We ran GW (G0W0 from r²SCAN) on tetragonal ordered Sr0.5Ca0.5O (P4/mmm) and found that its theoretical minimum direct energy gap is 5.612 eV. When trigonal AlSiCN (P3m1) (ε_[11-20] = -0.8%, uniaxial) is calculated with r²SCAN, the theoretical minimum direct energy gap is 4.795 eV. We ran HSE06 on rhombohedral SrI2 (R-3m) and found that its theoretical minimum direct energy gap is 4.926 eV. We ran DD-PBE0+SOC on alpha-BaHfP2O8 (ε_[001] = -0.75%, uniaxial) and found that its theoretical minimum direct energy gap is 8.767 eV. Experiment gives In0.5Al0.5P (zincblende random alloy, F-43m) a smallest direct gap of 2.6 eV (film, low-temperature optical absorption). We ran WC on CuPt-ordered In0.5Al0.5P (R3m) and found that its theoretical minimum direct energy gap is 1.460 eV. Experimentally, unstrained MgSe (zinc blende, F-43m) has a band gap of 4.05 eV (300 K). We ran r²SCAN on tetragonal MgSe (P42/mnm) (under +1.12% shear between [001] and [110]) and found that its theoretical minimum direct energy gap is 3.291 eV. We ran PBEsol+D3 on orthorhombic SrO2 (Cmcm) (remark: doubtful: it relaxed to a cell whose proportions differ from the given one's by over 8%) and found that its theoretical minimum direct energy gap is 2.860 eV. When tetragonal Na4OI2 (I4/mmm) is calculated with HSE06, the theoretical minimum direct energy gap is 3.678 eV. When CuInO2 (R-3m) (on the lattice of CuTlO2) is calculated with HISS, the theoretical minimum direct energy gap is 3.230 eV. We ran HSE06 on KTiF5 (Immm) (on the lattice of KZrF5) and found that its theoretical minimum direct energy gap is 6.356 eV. We ran GLLB-SC on trigonal Cd3HgZn2Te6 (P3m1) (pressurized to 1.5 GPa) and found that its theoretical minimum direct energy gap is 0.805 eV. When NaLaRuH6 (F-43m) is calculated with DD-RSH-CAM+SOC, the theoretical minimum direct energy gap is 4.837 eV. When HfSSe (P3m1) is calculated with HSE06+D3(BJ), the theoretical minimum direct energy gap is 1.780 eV. As measured, unstrained NaBr (rock-salt, Fm-3m) has a band gap of 7.5 eV (approximate). We ran PBEsol on rock-salt NaBr (Fm-3m) (ε_[110] = +2%, uniaxial) and found that its theoretical minimum direct energy gap is 3.989 eV. When rhombohedral Sc2InAl2N5 (R-3m) (pressurized to 8 GPa) is calculated with HSE06, the theoretical minimum direct energy gap is 2.849 eV. We ran HSE06 on tetragonal Zn2GeTe4 (I-42m) (ε_[100] = +1.5%, uniaxial) and found that its theoretical minimum direct energy gap is 1.831 eV, its strain energy is 0.706 meV atom⁻¹ and its uniaxial stress σ (positive in tension) is 0.486 GPa. As measured, unstrained PbTe (rocksalt, Fm-3m) has a smallest direct gap of 0.32 eV (300 K, direct). When hexagonal PbTe (P63/mmc) ([11-20] axis strained by +1.6%, remaining dimensions unchanged) is calculated with PBEsol0, the theoretical minimum direct energy gap is 0.911 eV, the strain energy is 1.630 meV atom⁻¹ and the uniaxial stress σ (positive in tension) is 0.953 GPa. We ran DD-RSH-CAM on orthorhombic MgHg2Te3 (Imm2) (pressurized to 4 GPa) and found that its theoretical minimum direct energy gap is 1.452 eV. We ran GLLB-SC on BaMgTe2 (R-3m) and found that its theoretical minimum direct energy gap is 3.368 eV. We ran r²SCAN+D3(BJ) on CNH6F (R3m) (+1% biaxial strain in the (0001) plane) and found that its theoretical minimum direct energy gap is 7.158 eV. We ran r²SCAN+rVV10 on rhombohedral Ti2Pt2GeSi (R3m) and found that its theoretical minimum direct energy gap is 1.424 eV. As measured, SrHfO3 (Pnma) has a band gap of 6.1 eV (film, spectroscopic ellipsometry). When rhombohedral SrHfO3 (R3c) (using the SrTiO3 cell parameters) is calculated with HSE06, the theoretical minimum direct energy gap is 6.184 eV. We ran HSE06 on trigonal Sr2NH (P-3m1) (using the Ba2NH cell parameters) and found that its theoretical minimum direct energy gap is 2.698 eV. When tetragonal HfGeN2O (I4mm) is calculated with HSE06, the theoretical minimum direct energy gap is 2.131 eV. When trigonal CsKZn2P2 (P-3m1) is calculated with RS-DDH, the theoretical minimum direct energy gap is 1.461 eV. When cubic perovskite KZnF3 (pressurized to 20 GPa) is calculated with TPSS, the theoretical minimum direct energy gap is 7.133 eV. Measurements on unstrained BaZrO3 (cubic perovskite, Pm-3m) find a smallest direct gap of 5.3 eV (Gamma-Gamma). We ran TASK on cubic BaZrO3 (ε_[001] = -1%, uniaxial) and found that its theoretical minimum direct energy gap is 4.588 eV. When BP (F-43m) is measured, the smallest direct gap is 4.25 eV (film, photo- and electroreflectance). When rhombohedral BP (R-3m) is calculated with HSE03, the theoretical minimum direct energy gap is 3.131 eV. We ran HSE06 on monoclinic Tl2HfBr6 (C2/m) and found that its theoretical minimum direct energy gap is 4.187 eV. We ran HSE06+D3 on YVS4 (P-1) and found that its theoretical minimum direct energy gap is 2.486 eV. Measurements on Sn0.25Ge0.75S (Pnma) find a smallest direct gap of 1.43 eV (nanostructure, diffuse reflectance). We ran LDA on monoclinic ordered Sn0.25Ge0.75S (Pm) (biaxial ε_∥ = -1.2%, (001) plane) and found that its theoretical minimum direct energy gap is 0.871 eV. When trigonal LaYCu2S4 (P-3m1) is calculated with PBEsol, the theoretical minimum direct energy gap is 2.104 eV.